At the PBE0@PBE level, a neutral O interstitial in rutile SnO2 (P42/mnm) (24-atom cell) shows a calculated largest E<sub>g</sub> near the Fermi energy of 3.125 eV and a calculated gap between the highest occupied and lowest unoccupied levels of 3.125 eV. Experiment gives SnO2 (P42/mnm) a band gap of 3.5 eV (n-type electrode).

At the r²SCAN level, cubic ordered SrTe<sub>0.75</sub>S<sub>0.25</sub> (No. 221) shows a calculated largest E<sub>g</sub> near the Fermi energy of 2.291 eV and a calculated gap between the highest occupied and lowest unoccupied levels of 2.291 eV.

According to HSE06+D3(BJ), GaAl2PAs2 (P3m1) has a calculated largest E<sub>g</sub> near the Fermi energy of 2.002 eV and a calculated gap between the highest occupied and lowest unoccupied levels of 2.002 eV.

At the GGA-PBE level, tin incorporated on the niobium sublattice (Sn<sub>Nb</sub>) in rhombohedral ordered LiTa<sub>0.5</sub>Nb<sub>0.5</sub>O<sub>3</sub> (No. 148) (site fraction 1/4) shows a calculated largest E<sub>g</sub> near the Fermi energy of 2.776 eV and a calculated gap between the highest occupied and lowest unoccupied levels of 0.000 eV.

At the GGA-PBEsol level, a neutral Al vacancy in Ga3AlN4 (P-43m) (32-atom cell) shows a calculated largest E<sub>g</sub> near the Fermi energy of 1.657 eV and a calculated gap between the highest occupied and lowest unoccupied levels of 0.426 eV. As measured, Ga3AlN4 (alloy, P63mc) has a band gap of 3.95 eV (film, 106 nm, 300 K, spectroscopic ellipsometry).

At the rev-vdW-DF2 level, hexagonal ordered Mo<sub>0.5</sub>W<sub>0.5</sub>S<sub>2</sub> (No. 187) (-0.5% biaxial strain in the (0001) plane) shows a calculated largest E<sub>g</sub> near the Fermi energy of 0.943 eV and a calculated gap between the highest occupied and lowest unoccupied levels of 0.943 eV. In the lab, unstrained Mo0.5W0.5S2 (alloy, P63/mmc) shows a band gap of 1.4 eV (photoluminescence at ambient conditions).

According to HSE, tetragonal ordered Ge<sub>2.5</sub>Si<sub>0.5</sub>N<sub>4</sub> (No. 82) has a calculated largest E<sub>g</sub> near the Fermi energy of 3.366 eV and a calculated gap between the highest occupied and lowest unoccupied levels of 3.366 eV.

At the r2SCAN+rVV10 level, neutral antisite sulfur on the tungsten sublattice (S<sub>W</sub>) in 2H-WSSe (24-atom simulation cell) (remark: doubtful: the moment doesn't fit the electron count, so bands are partly filled on this k-mesh) shows a calculated largest E<sub>g</sub> near the Fermi energy of 0.387 eV and a calculated gap between the highest occupied and lowest unoccupied levels of 0.000 eV. Measurements on WSSe (P3m1) find an optical gap of 1.84 eV (film, 1 layer, photoluminescence band centre).